DFT results

PBE0 predicts that okayamalite (Ca2B2SiO7) (+1% uniaxial strain along [100]) has a calculated E_gap of 8.38 eV.

PBEsol+DMFT predicts that GaPtV (Cmcm) (-1.5% uniaxial strain along [010]) has a calculated E_gap of 0.00 eV.

GGA-PBEsol predicts that Ti3PbO7 (P2_1/m) (-3% uniaxial strain along [100]) has a calculated E_gap of 2.01 eV.

HSE06 hybrid DFT predicts that Sn2MoHfSe8 (C2/m) has a calculated E_gap of 0.00 eV.

HSE06 hybrid DFT gives YLi3Sb2 (P-3m1) a calculated E_gap of 0.00 eV.

BEEF-vdW gives Rh4La3Ge4 (Immm) a calculated E_gap of 0.00 eV.

GW (G0W0@PBE) predicts that Ga4PAs3 (Amm2) has a calculated E_gap of 1.53 eV. As measured, Ga4PAs3 (alloy, F-43m) has a band gap of 1.72 eV (film, photoluminescence).

BLYP predicts that cubic Laves phase Ni2Zr has a calculated E_gap of 0.00 eV.

PBEsol+DMFT predicts that Cr3V3Sb2 (R32) (on the lattice of V3Mo3Sb2) has a calculated E_gap of 0.00 eV.

LC-ωPBE gives YIrF6 (R-3) a calculated E_gap of 10.61 eV.

optPBE-vdW predicts that ZnSbAs (P3m1) (-3% biaxial strain in the (0001) plane) has a calculated E_gap of 0.00 eV.

HSEsol predicts that SnTiCa2O6 (Fm-3m) (on the lattice of Pb2TiSnO6) has a calculated E_gap of 4.60 eV.

r2SCAN-L predicts that SbBSe (R-3m) (+4.5% biaxial strain in the (0001) plane, other dimensions held) has a calculated E_gap of 0.00 eV.

HSE06 hybrid DFT gives Ba3RhC3N3 (P63/m) a calculated E_gap of 0.99 eV.

BLYP predicts that AuInGeSe2S2 (C2) (+0.8% uniaxial strain along [100]) has a calculated E_gap of 0.74 eV.

r2SCAN meta-GGA gives RbNa5As2 (P3m1) a calculated E_gap of 0.28 eV.

GGA-PBEsol gives AuCuPd6 (P2/m) a calculated E_gap of 0.00 eV.

HSEsol predicts that BiRhS (P2_13) (at 3 GPa) has a calculated E_gap of 0.92 eV.

HSE06 hybrid DFT predicts that Y4Sb3Se (Pmm2) has a calculated E_gap of 0.00 eV.

HSE06 hybrid DFT predicts that MoPb3O6 (C2/m) has a calculated E_gap of 1.98 eV.

HSE06 hybrid DFT predicts that Pd7Tl (Fm-3m) has a calculated E_gap of 0.00 eV.

r2SCAN+rVV10 predicts that CSe2 (C2/c) has a calculated E_gap of 2.12 eV.

GW (G0W0@r2SCAN) predicts that Na2La2SbCl5 (I4/mmm) (at 1 GPa) has a calculated E_gap of 0.36 eV.

GGA-PBEsol gives Li3Ag5 (P4/mmm) (-0.5% biaxial strain in the (110) plane) a calculated E_gap of 0.00 eV.

HSE06 hybrid DFT gives TiZrSc6O2 (Cm) (on the lattice of Sc6HfZrO2) a calculated E_gap of 0.00 eV.

HSE06 hybrid DFT predicts that SnCoF6 (I4/m) (spins alternating (101) planes) (remark: doubtful: the cells may differ in a second way, such as a distortion that only some of them made, so their differences needn't come from the stated change) has a calculated E_gap of 3.82 eV.

PBEsol+D3 predicts that CsRb4H5 (R-3m) has a calculated E_gap of 2.54 eV.

HSE06 hybrid DFT predicts that chromium sulfide bromide (CrSBr) (Pmmn) (on the lattice of CrSCl) has a calculated E_gap of 1.36 eV. Experimentally, unstrained CrSBr (Pmmn) has a band gap of 1.5 eV (single crystal, direct, approximate value).

SCAN+rVV10 predicts that ZrCaSeO6 (P312) has a calculated E_gap of 2.58 eV.

HSE12 predicts that GaIn5As3Sb3 (P3m1) has a calculated E_gap of 0.00 eV.

GW (G0W0@HSE06) gives SiGe5O12 (Cm) (at 4.5 GPa) a calculated E_gap of 7.18 eV.

GGA-PBEsol predicts that Al5Cu3Ru (I-4m2) (+2.4% uniaxial strain along [100], other dimensions held) has a calculated E_gap of 0.00 eV.